First-principles data

Au2RaS4Si (I222) | r2SCAN meta-GGA | volume: 25.6 Å³/atom
ZnTe2 (Pa-3), temperature: 600, bands: hse06, carriers: electrons, doping: 19 | phonons at Γ and the response to a field (r²SCAN+rVV10) | static permittivity, as AMSET was given it: 29.3 | polar phonon's effective energy: 17 meV
Ba11O33Sb6Zr5 (R3m) | r2SCAN meta-GGA | density: 6.42 g/cm³ | energy above competing phases: 56 meV/atom | cohesive energy: 5.74 eV/atom
orthorhombic GeMnN2 | r²SCAN with the gap of HSE06, with independent particles | film's extinction coefficient k at 193 nm: 0.76 | film's refractive index n at 193 nm: 2.37
Ba3BiN6 (Pm-3) | r2SCAN meta-GGA | volume: 31.3 Å³/atom
Ba2O6PtTi (Fm-3m) | r2SCAN meta-GGA | shear modulus: 99 GPa | Young's modulus: 251 GPa
Y5Ge6 (Cmmm), (151) surface | r2SCAN meta-GGA | work function: 3.68 eV
CoNiBe2 (Fm-3m) | DFT (PBEsol) | bulk modulus: 210 GPa
AuCd2GaTe4 (I-42m) | r²SCAN+rVV10 | volume: 32.0 Å³/atom
Ca10Li2S18Si4Sr5 (P3m1) | HSE06 hybrid DFT | calculated least direct gap: 1.54 eV | calculated band gap with spin-orbit coupling: 1.52 eV
InO4Sb (I4_1md) | r2SCAN meta-GGA | shear modulus: 75 GPa | Young's modulus: 198 GPa
Lu2O2Se (P-3m1) | HSE06 hybrid DFT | calculated band gap: 3.06 eV
Mg6NbO8 (Cmme), gap: G0W0, wavelength: 589, thickness: 500 | G₀W₀@r²SCAN | calculated band gap by G0W0 to which the spectrum is moved: 2.24 eV | calculated band gap by G0W0: 2.24 eV
Sr3Au2Al2O5 (I213), temperature: 300 | r2SCAN meta-GGA | lattice thermal conductivity in r2SCAN at 300 K in the best direction: 0.79 W/(m K) | mean lattice thermal conductivity with one isotope of each element at 300 K by the Boltzmann equation in r2SCAN: 0.79 W/(m K) | share of the heat-carrying phonons' scattering that is by four-phonon collisions at 300 K by the Boltzmann equation in r2SCAN: 15.0 % | free path beyond which half of the heat is carried at 300 K by the Boltzmann equation in r2SCAN: 1.4 nm | lattice thermal conductivity along a at 300 K by the Boltzmann equation in r2SCAN: 0.79 W/(m K) | lattice thermal conductivity along b at 300 K by the Boltzmann equation in r2SCAN: 0.79 W/(m K)
GeO4Zr (I4_1/amd) | r²SCAN, at 300 K with vibrations | volume at 300 K with vibrations by r2SCAN: 11.85 Å³ per atom; vs measured: GeO4Zr (I41/a): volume 10.41 Å³/atom (diffraction)
B6NbZr2 (P6/mmm) | r2SCAN meta-GGA | calculated band gap: 0.00 eV
NbNdO4 (P2/c) | r²SCANh (remark: 4f levels left out) | calculated band gap: 4.75 eV
As2HfS2 (R-3m) | r²SCAN+rVV10 | shear modulus: 21 GPa | Young's modulus: 52 GPa
NiAs-type MgSe | r²SCAN+rVV10 | lattice thermal conductivity in its best direction at 300 K by the Boltzmann equation in r2SCAN: 6.79 W/(m K)
KPbSb (Pnma) | r2SCAN meta-GGA | bulk modulus: 13 GPa
InSbTeZn (Pca2_1) | r2SCAN meta-GGA | shear modulus: 23 GPa | Young's modulus: 58 GPa
O6RuTiY (P2_1/c) | HSE06 hybrid DFT | calculated least direct gap: 2.41 eV | calculated band gap with spin-orbit coupling: 2.36 eV
B2Ta5W4 (Cmmm) | the Boltzmann equation for a metal (on r²SCAN's electron-phonon coupling, with PBEsol's spin-orbit correction) | mean free path of electrons at 300 K in r2SCAN, with any correction for spin-orbit coupling: 16.6 nm | phonon-limited resistivity at 300 K in r2SCAN, with any correction for spin-orbit coupling: 8.99 μΩ cm | resistivity at 300 K of a square wire 8 nm wide in r2SCAN, with any correction for spin-orbit coupling: 17.9 μΩ cm | Drude lifetime of the electrons at 300 K in r2SCAN, with any correction for spin-orbit coupling: 21.7 fs | ratio of the highest to the lowest resistivity by direction: 3.81 | phonon-limited resistivity at 300 K along the best direction: 6.57 μΩ cm
N2OSi2 (Pbcn) | HSE06 hybrid DFT | calculated band gap: 6.70 eV